Compound	Symmetry	Case	Method	Result	lab value
H2TeNF5	P21	-	HSE06+D3(BJ)	computed bandgap 4.16 eV	-
Ag₂ZnSiS₂Te₂	Cm, monoclinic	-	r²SCAN	mean atomic volume 24.8 Å³ per atom	-
Cd4Zn2S3Te3	Cm	+1% biaxial strain in the (001) plane	GGA-PBEsol	mean atomic volume 27.2 Å³ per atom	-
KAgCl₃	R3̄c, rhombohedral	-	PET-OMat-S (machine-learned potential)	frequency of the lowest Γ-point optical mode (negative values denote imaginary frequencies) -78.76 cm⁻¹	-
CaH2	Fm-3m	started as fluorite	SevenNet-0 (machine-learned potential)	mean atomic volume 13.2 Å³ per atom	CaH2 (Pnma): volume = 11.98 Å³/atom (diffraction)
Hf₄B₂GeZn	P6̄m2, hexagonal	-	optB88-vdW	mean atomic volume 17.3 Å³ per atom	-
Pd₂Sb	Cmc2₁, orthorhombic	-	HSE06	average DOS within approximately ±0.4 eV of the Fermi level 0.214 states/eV per atom	-
Sr₂SI₂	P3̄m1, trigonal	-	PET-OMat-S+D3(BJ) (machine-learned potential)	K0 20 GPa	-
CoNi₄Si₁₀	C2/m, monoclinic	-1% uniaxial strain along [001]	GGA-PBEsol	average DOS within approximately ±0.4 eV of the Fermi level 0.232 states/eV per atom; strain-induced change in total energy 1.107 meV per atom; uniaxial stress (+ tensile, − compressive) -2.707 GPa	-
Ca3Fe2O5Br2	I4/mmm	-	HSE06+D3(BJ)	highest spin magnetic moment among all atomic sites 4.224 μB	-
ZrPd₂NiGe₂	P4̄m2, tetragonal	-	r²SCAN	average DOS within approximately ±0.2 eV of the Fermi level 0.725 states/eV per atom	-
C12H4F4Cl2O2	P-1	at 1 GPa	M06-SX	computed bandgap 2.54 eV	-
HfV₂WO₁₀	P4, tetragonal	at 5 GPa	GGA-PBEsol	mean atomic volume 12.2 Å³ per atom	-
Pb3HgS4	P4/mmm	-	r²SCAN	mean atomic volume 25.4 Å³ per atom	-
Zr₂Sn	I4/mmm, tetragonal	-	GGA-PBEsol	computed bandgap 0.00 eV	-
TaCu	P4/nmm, tetragonal	-	MACE-MPA-0 (machine-learned potential)	ΔHf 0.05 eV per atom	-
Al₆P₂AsSb₃	P3m1, trigonal	-	GGA-PBEsol	ΔHf -0.24 eV per atom	-
CaPbMo2O8	I-4	-	HSE06+BSE	ground-state direct-exciton binding energy 0.827 eV; first bright exciton energy EX 3.322 eV; strong-absorption onset (α = 10 μm⁻¹) 3.273 eV; R at 589 nm 16.58 %; refractive index at 589 nm 2.374	-
Cd₂Ga₃AlIn₂	C2/m, monoclinic	-	r²SCAN	mean atomic volume 20.9 Å³ per atom	-
Ru₂PtNiAl₄	P4mm, tetragonal	-	r²SCAN	mean atomic volume 13.2 Å³ per atom	-
Nb2TaW6	C2/m	-	PET-OMat-S (machine-learned potential)	polycrystalline shear modulus in the Voigt-Reuss-Hill approximation 92.27 GPa; polycrystalline Young's modulus (Hill) 246.8 GPa; νH 0.338; longitudinal sound speed in the polycrystalline material 4.823 km s⁻¹; transverse acoustic velocity vT in polycrystalline form 2.388 km s⁻¹; Debye temperature from elastic constants 311.9 K	-
Tl₂RhF₆	Fm3̄m, cubic	-3% uniaxial strain along [110]	PET-OMat-S (machine-learned potential)	mean atomic volume 18.4 Å³ per atom	-
fcc Ar	-	-	HSE06+BSE	ground-state direct-exciton binding energy 2.546 eV; first bright exciton energy EX 7.600 eV; BSE refractive index at 589 nm 1.388	exciton binding energy = 2.1 eV (solid, single crystal, n=1 Frenkel exciton), refractive index = 1.29 (solid, 20 K)
Mg3Nb2Se8	C2/m	-	SevenNet-l3i5 (machine-learned potential)	frequency of the lowest Γ-point optical mode (negative values denote imaginary frequencies) 45.82 cm⁻¹	-